{"formula": "Sr2MnO4", "sg": "I4/mmm", "case": "+1% uniaxial strain along [110]", "xc": "r²SCAN", "volume [A^3/atom]": 12.9, "experiment": "unstrained Sr2MnO4 (I4/mmm): volume 12.80 Å³/atom (diffraction)"}
{"formula": "tetragonal ordered Zn0.25Cd0.75Se", "sg": "I-42m, No. 121", "case": "uniaxial strain ∥ [110]: -0.8%", "xc": "PBE+D3(BJ)", "mean ε_trans [%]": 0.385}
{"formula": "monoclinic Na3BS3 (sodium orthothioborate)", "sg": "C2/c, No. 15", "xc": "GGA-PBEsol", "lowest zone-center optical phonon frequency (negative if imaginary) [cm^-1]": 33.91, "⟨ε∞⟩": 3.810, "long-wavelength index of refraction (isotropic average)": 1.952}
{"formula": "rhombohedral intermetallic MnPdNi2", "sg": "R3m, No. 160", "xc": "LDA", "remark": "not the ground state", "magnetization M [μ_B/atom]": 0.21}
{"formula": "trigonal ScYAlN3 (scandium yttrium aluminum nitride)", "sg": "P3m1, No. 156", "xc": "PET-MAD-S 1.6 (machine-learned potential)", "remark": "without LO-TO splitting", "highest-frequency Γ mode without LO–TO splitting [cm^-1]": 706}
{"formula": "monoclinic AuAgK4SbAs", "sg": "Cm, No. 8", "case": "-0.75% equibiaxial strain in (001)", "xc": "PBEsol+D3", "electron effective mass m* [m_e]": 0.31}
{"formula": "Ag (silver)", "xc": "r²SCAN", "electronic density of states near the Fermi level (within about 0.2 eV) [states/eV per atom]": 0.257, "mean magnitude of the group velocity on the Fermi surface [10⁵ m/s]": 14.73, "Hill shear modulus [GPa]": 29.53, "Young's modulus (Voigt–Reuss–Hill average) [GPa]": 80.87, "elastic constant C11 [GPa]": 124.0, "elastic constant C12 [GPa]": 92.82, "experiment": "shear modulus 30 GPa (polycrystal, annealed, commercial purity), Young's modulus 75 GPa (fcc), C11 124 GPa (fcc, 298 K), C12 93.4 GPa (fcc, 298 K)"}
{"formula": "orthorhombic intermetallic AuAg9In2", "sg": "Cmmm, No. 65", "case": "uniaxial strain ∥ [100]: -0.8%", "xc": "r²SCAN", "lattice constant a [Å]": 5.782, "cell length b [Å]": 17.71, "c-axis length [Å]": 4.217, "theoretical density [g/cc]": 10.75, "mean NN distance [Å]": 2.882, "minimum first-shell distance around In [Å]": 2.891}
{"formula": "HfW2TiO8", "sg": "Pmmm", "case": "-0.8% biaxial strain in the (010) plane", "xc": "r²SCAN", "lattice constant a [Å]": 2.935, "cell length b [Å]": 6.728, "c-axis length [Å]": 6.860, "theoretical density [g/cc]": 8.851, "mean NN distance [Å]": 1.997, "minimum first-shell distance around O [Å]": 1.971}
{"formula": "monoclinic RuNbO4 (ruthenium niobium oxide)", "sg": "P21/c, No. 14", "xc": "LAK", "magnetization M [μ_B/atom]": 0.17}
{"formula": "hexagonal TaN (tantalum nitride)", "sg": "P63/mmc, No. 194", "xc": "optB86b-vdW", "volume [A^3/atom]": 10.6, "experiment": "volume 9.89 Å³/atom (diffraction)"}
{"formula": "rhombohedral Zn2Ga2C3 (zinc gallium carbide)", "sg": "R3m, No. 160", "xc": "PET-OMat-S (machine-learned potential)", "B0 [GPa]": 123}
{"formula": "orthorhombic ScNbO4 (scandium niobate)", "sg": "Pmn21, No. 31", "case": "in the YNbO4 lattice", "xc": "GGA-PBEsol", "remark": "doubtful", "hole effective mass (harmonic mean over directions) [m_e]": 2.207}
{"formula": "tetragonal ZrTaC2 (zirconium tantalum carbide)", "sg": "P4/mmm, No. 123", "xc": "r²SCAN", "volume [A^3/atom]": 12.0}
{"formula": "Ba3Ru2S7", "sg": "C2/m", "case": "at 1 GPa", "xc": "GGA-PBEsol", "volume [A^3/atom]": 21.7}
{"formula": "Ta6AlSnC4", "sg": "P-6m2", "xc": "PET-OMAD-S (machine-learned potential)", "formation energy [eV atom⁻¹]": -0.57}
{"formula": "triclinic CoNa6Si2O8", "sg": "P-1, No. 2", "xc": "PBE+U", "magnetization M [μ_B/atom]": 0.18}
{"formula": "hcp potassium", "sg": "P63/mmc, No. 194", "xc": "r²SCAN", "remark": "doubtful: it includes the strain energy of another functional's geometry", "ΔE vs. BCC [meV per atom]": -6.52}
{"formula": "MnFePtPd", "sg": "Cmmm", "case": "+2% biaxial strain in the (001) plane, other dimensions held", "xc": "SevenNet-0 (machine-learned potential)", "remark": "doubtful: it relaxed to a cell whose proportions differ from the given one's by over 8%", "total energy per atom referenced to zero strain [meV per atom]": 17.22, "average in-plane normal stress (+ tensile, − compressive) [GPa]": 8.444}
{"formula": "YLuAl2O6", "sg": "P-3m1", "case": "+2% biaxial strain in the (10-10) plane", "xc": "MACE-MPA-0 (machine-learned potential)", "total energy per atom referenced to zero strain [meV per atom]": 7.463, "average in-plane normal stress (+ tensile, − compressive) [GPa]": 5.038}
{"formula": "orthorhombic AgCuAu2Na12O8", "sg": "Amm2, No. 38", "case": "ε_biax = -3% in the (001) plane, all other strains zero", "xc": "GGA-PBE", "calculated lowest direct bandgap [eV]": 1.600}
{"formula": "CuGaSSe", "sg": "Cc", "case": "-1.2% biaxial strain in the (100) plane", "xc": "GGA-PBE", "volume [A^3/atom]": 20.7}
{"formula": "monoclinic LiAuO (lithium gold oxide)", "sg": "C2/c, No. 15", "case": "external pressure of 2.5 GPa", "xc": "HSE06", "calculated lowest direct bandgap [eV]": 1.407}
{"formula": "hexagonal HfRhGe (hafnium rhodium germanide)", "sg": "P-62m, No. 189", "xc": "GGA-PBE", "electronic density of states near the Fermi level (within about 0.2 eV) [states/eV per atom]": 0.632}
{"formula": "CuTe2Br", "case": "two-dimensional (2D) nanosheet", "xc": "PBE+D3(BJ)", "ionisation energy [eV]": 5.04}
{"formula": "orthorhombic MoFe2B4 (molybdenum iron boride)", "sg": "Immm, No. 71", "xc": "GGA-PBE", "magnetization M [μ_B/atom]": 0.20}
{"formula": "rhombohedral Co3RuGeSi3", "sg": "R3, No. 146", "case": "-1.5% equibiaxial strain in (0001)", "xc": "PET-OMat-S (machine-learned potential)", "total energy per atom referenced to zero strain [meV per atom]": 5.951, "average in-plane normal stress (+ tensile, − compressive) [GPa]": -5.444}
{"formula": "rock-salt RbF", "sg": "Fm-3m", "case": "-3% biaxial strain in the (110) plane", "xc": "GGA-PBEsol", "electron effective mass m* [m_e]": 0.47}
{"formula": "tetragonal intermetallic Fe2Mn3Ni3", "sg": "P-4m2, No. 115", "case": "in the Fe2Pt3Ni3 lattice", "xc": "LDA", "magnetization M [μ_B/atom]": 1.95}
{"formula": "PdCd3", "sg": "Pm-3m", "case": "on the lattice of ZrCd3", "xc": "GGA-PBE", "elastic constant C44 [GPa]": 18.35, "VRH Poisson's ratio": 0.356, "longitudinal sound velocity vl (polycrystalline) [km/s]": 2.587, "transverse wave speed cT in a polycrystalline solid [km/s]": 1.224, "θD^el [K]": 146.7}
{"formula": "GePb2C2", "sg": "R3m", "case": "at 3 GPa", "xc": "rVV10", "volume [A^3/atom]": 21.2}
{"formula": "monoclinic AgP2 (silver diphosphide)", "sg": "P21/c, No. 14", "xc": "GGA-PBE", "lowest zone-center optical phonon frequency (negative if imaginary) [cm^-1]": 50.78}